Q: What does BEEF-vdW give for the In2NAs(110) surface (space group Pmc21) (16.9 Å slab)?
A: The theoretical energy gap is 0.22 eV.

Q: What does HSE give for the (11-20) surface of HfZr2TiN4 (space group P3m1) (6.2 Å film)?
A: The theoretical energy gap is 0.00 eV.

Task: estimate the HSE03 result for a (10-10)-oriented film of GdPdSb (~8 Å thick, outermost Pd replaced by Pt).
Answer: theoretical energy gap 0.00 eV

Task: estimate the GGA-PBEsol result for the Nb8Mn(100) surface (space group I4/mmm) (9.7 Å slab).
Answer: theoretical energy gap 0.00 eV

Task: estimate the HSE result for Cd3ZnO4 (space group Cmmm).
Answer: theoretical energy gap 0.70 eV
Experiment gives Cd3ZnO4 (alloy, Fm-3m) an optical gap of 2.8 eV.

Task: estimate the HSE result for the Y2IrNi(010) surface (space group Amm2) (5.8 Å slab).
Answer: theoretical energy gap 0.00 eV

Task: estimate the HSE12s result for the LaYAsSb(11-20) surface (space group R3m) (4.3 Å slab).
Answer: theoretical energy gap 1.31 eV

Task: estimate the GGA-PBEsol result for the Zr4InC2S(11-20) surface (space group P-6m2) (5.0 Å slab).
Answer: theoretical energy gap 0.00 eV

Task: estimate the HSE result for the (010) surface of LaRuSi2 (space group P21/m) (4.1 Å film).
Answer: theoretical energy gap 0.00 eV

Q: What does HSE06+D3(BJ) give for PtPdSe3S (space group Cm)?
A: The theoretical energy gap is 0.41 eV.

Task: estimate the HISS result for the NbRh5(100) surface (space group Cmmm) (7.7 Å slab).
Answer: theoretical energy gap 0.00 eV

Task: estimate the HSE result for Ag3InTiSe4 (space group P-43m).
Answer: theoretical energy gap 2.16 eV

Q: What does HSE give for the (10-10) surface of Sc4RuCu2Ga (space group R-3m) (5.3 Å film)?
A: The theoretical energy gap is 0.00 eV.

Q: What does SG4 give for the TiNb2C2(110) surface (space group C2/c) (17.8 Å slab)?
A: The theoretical energy gap is 0.00 eV.

Q: What does HSE give for BaMgZn2Ga2 (space group P-3m1)?
A: The theoretical energy gap is 0.00 eV.

Task: estimate the GGA-PBEsol result for Ta12Sn3Au (space group Fm-3).
Answer: theoretical energy gap 0.00 eV

Q: What does HSE12 give for the MgZnS2(11-20) surface (space group P3m1) (5.8 Å slab)?
A: The theoretical energy gap is 4.43 eV.

Task: estimate the PBEsol+U result for a (001)-oriented film of neodymium monotelluride (~10 Å thick, outermost Nd replaced by La).
Answer: theoretical energy gap 0.00 eV

Q: What does HSE give for Al3In2As2Sb3 (space group Cm)?
A: The theoretical energy gap is 1.31 eV.

Q: What does HSEsol give for the VNi2Ga(100) surface (space group I4/mmm) (3.9 Å slab)?
A: The theoretical energy gap is 0.00 eV.

Q: What does HSE give for ScAsTe (space group Pnma)?
A: The theoretical energy gap is 0.52 eV.

Q: What does HSE give for the NbNiCuAl(110) surface (space group F-43m) (6.3 Å slab)?
A: The theoretical energy gap is 0.00 eV.

Q: What does HSE give for the Pb2SeTe(100) surface (space group Pmn21) (6.8 Å slab)?
A: The theoretical energy gap is 0.97 eV.
In the lab, bulk PbSe0.5Te0.5 (alloy, Fm-3m) shows a band gap of 0.3 eV (300 K, optical gap).

Q: What does HSE give for Al2InGaN4 (space group Cm)?
A: The theoretical energy gap is 2.69 eV.